Simulation summary

Compound  Symmetry  Functional  Remark  Maximum zone-center phonon frequency (no LO-TO splitting) [1/cm]  expt.
KBF<sub>4</sub>  F-43m, No. 216  r2SCAN+rVV10  without LO-TO splitting  1084  -
ZrRb<sub>2</sub>O<sub>3</sub>  Cmcm, No. 63  r²SCAN  without LO-TO splitting  724  -
ZnSb<sub>2</sub>O<sub>3</sub>Cl<sub>2</sub>  Pnma, No. 62  r2SCAN+D4  without LO-TO splitting  802  -
K2Lu3O(PO4)3  P63/m  r²SCAN  without LO-TO splitting  1150  -
Ga3IrS3  Cm  r2SCAN+rVV10  without LO-TO splitting  372  -
Li2GeO3  Cmc21  r²SCAN  without LO-TO splitting  810  -
CaLiAs  Pnma, No. 62  r2SCAN+rVV10  without LO-TO splitting  395  -
LiBeN  P4/nmm  r²SCAN  without LO-TO splitting  911  -
β-CdC<sub>2</sub>O<sub>4</sub>  -  r2SCAN+rVV10  without LO-TO splitting  1626  -
RhAgS<sub>2</sub>  P2<sub>1</sub>/m, No. 11  r²SCAN  without LO-TO splitting  397  -
Zr<sub>2</sub>N<sub>2</sub>Se  P-3m1, No. 164  HSE06+D3  without LO-TO splitting  602  -
Na5Mg2AlF12  R3  r²SCAN  without LO-TO splitting  644  -
NbO<sub>2</sub>F  P-6m2, No. 187  GGA-PBEsol  without LO-TO splitting  873  -
TiPN<sub>3</sub>  Cc, No. 9  r²SCAN  without LO-TO splitting  1108  -
BiScO3  R3c  r²SCAN  without LO-TO splitting  668  -
BiSeBr  Pnma, No. 62  r2SCAN+rVV10  without LO-TO splitting  192  BiSeBr (Pnma): highest zone-centre phonon = 180 cm⁻¹ (film, Raman)
AgYS<sub>2</sub>  R-3m, No. 166  r2SCAN+rVV10  without LO-TO splitting  281  -
RbBO<sub>2</sub>  Fd-3m, No. 227  LDA  without LO-TO splitting  1024  -
Ca3P2  P-3m1  r²SCAN  without LO-TO splitting  280  -
B-Ta<sub>2</sub>O<sub>5</sub>  -  HSE06  without LO-TO splitting  976  -
CaN<sub>6</sub>  Ccce, No. 68  r²SCAN  without LO-TO splitting  2209  -
YSeF  Pmmn, No. 59  r2SCAN+D4  without LO-TO splitting  364  -
PtNa<sub>2</sub>Cl<sub>4</sub>  P4/m, No. 83  r²SCAN  without LO-TO splitting  330  -
Al<sub>2</sub>Lu<sub>3</sub>F<sub>15</sub>  P2/c, No. 13  r²SCAN  without LO-TO splitting  645  -
Pd<sub>2</sub>CaI<sub>6</sub>  C2/m, No. 12  r2SCAN+rVV10  without LO-TO splitting  208  -
PbGe<sub>2</sub>Br<sub>3</sub>Cl<sub>3</sub>  P1, No. 1  r2SCAN+rVV10  without LO-TO splitting  279  -
BiTeCl  Pnma, No. 62  r2SCAN+rVV10  without LO-TO splitting  203  -
PdRbPS<sub>4</sub>  I4/mcm, No. 140  r2SCAN+rVV10  without LO-TO splitting  588  -
NbLiS<sub>2</sub>  R3m, No. 160  r²SCAN  without LO-TO splitting  401  -
AlAcSrO<sub>4</sub>  I4mm, No. 107  r²SCAN  without LO-TO splitting  614  -
Y<sub>2</sub>Cl<sub>3</sub>  C2/m, No. 12  r2SCAN+rVV10  without LO-TO splitting  267  -
TaTlO<sub>2</sub>I<sub>2</sub>  P4/mmm, No. 123  r2SCAN+rVV10  without LO-TO splitting  459  -